compound	symmetry	case	method	remark	calculated smallest direct gap [eV]	measured
Al3P2N	Imm2	-	GW (G0W0@PBE)	doubtful	1.187	-
sphalerite zinc telluride	-	under biaxial strain of -0.5% in the (001) plane	PBE0	-	2.910	unstrained ZnTe (F-43m): band gap = 2.2 eV (approximate)
cubic boron nitride	-	under biaxial strain of +3% in the (110) plane	HSE06@PBE	-	9.703	BN (hexagonal (layered), P63/mmc): smallest direct gap = 6.42 eV (film, 300 K, photocurrent excitation spectroscopy)
beta-mercury(II) sulfide	-	-	LAK	doubtful: the gap is so narrow that the bands may be crossed or inverted	0.071	HgS (F-43m): optical gap = 0.54 eV (film, absorption edge from transmission and reflection)
c-elemental silicon	-	-	GW (G0W0@LDA)	-	3.193	smallest direct gap = 3.4 eV (diamond, approximate)
Si₂As₂O	Cmc2₁, orthorhombic	-	PBE0@PBE	-	2.517	-
aluminium antimonide (AlSb)	F4̄3m, cubic	under biaxial strain of +1.5% in the (001) plane	DFT-PBEsol	-	1.254	unstrained AlSb (F-43m): smallest direct gap = 2.15 eV
LiH	Fm-3m	at 10 GPa	hybrid DFT (HSE06)	-	3.892	-
zinc-blende cadmium monosulfide	F4̄3m, cubic	-	GW (G0W0@PBE)	-	1.928	band gap = 2.4 eV (zincblende, 300 K, direct)
antifluorite disodium selenide	-	-	GW (G0W0@PBE)	-	3.659	-
NaCl-type rubidium iodide	-	at 4 GPa	hybrid DFT (HSE06)	-	5.577	RbI (rocksalt, Fm-3m) at ambient pressure: band gap = 6.1 eV
cubic dirubidium selenide	-	-	HSE06@PBE	-	2.956	-
α-germanium(II) telluride	R3m, rhombohedral	under biaxial strain of -1.2% in the (0001) plane	B3PW91	-	1.497	-
rosiaite (lead metaantimonate)	-	-	DFT-PBEsol	-	2.315	-
zinc-blende ZnSe	F4̄3m, cubic	-	HSE06@PBE	-	2.393	band gap = 2.7 eV (p-type)
cubic titanium(IV) oxide	Fm3̄m, cubic	-	DFT-PBEsol	-	1.813	TiO2 (anatase, I41/amd): smallest direct gap = 3.98 eV (experiment quoted from earlier work)
MgMoN2	P63/mmc	at 16 GPa	HSE06@PBE	-	2.344	-
rock-salt lead monoselenide	Fm3̄m, cubic	uniaxial ε_[001] = +4.5%, ε⊥ = 0	DFT-PBEsol	-	0.262	unstrained PbSe (rocksalt, Fm-3m): smallest direct gap = 0.29 eV (300 K)
HfSiC₂	R3m, rhombohedral	uniaxial strain ∥ [0001]: +2%	PBE+SOC	-	1.107	-
fluorite-type mercury difluoride	-	uniaxial ε_[111] = -2.4%, ε⊥ = 0	DFT-PBEsol	-	0.902	-
lanthanum oxide chloride (LaOCl)	P4/nmm, tetragonal	at 4.5 GPa	HSE06@PBE	-	5.897	-
Rb₂PdC₂	P3̄m1, trigonal	-	DFT-PBEsol	-	1.491	smallest direct gap = 2.77 eV (powder, diffuse reflectance)
ZnO	F-43m	-	B3LYP	-	2.447	band gap = 3.27 eV (zinc blende)
B1 rubidium fluoride	-	at 2 GPa	GW (G0W0@PBE)	-	9.373	RbF (NaCl structure, Fm-3m) at ambient pressure: band gap = 10.3 eV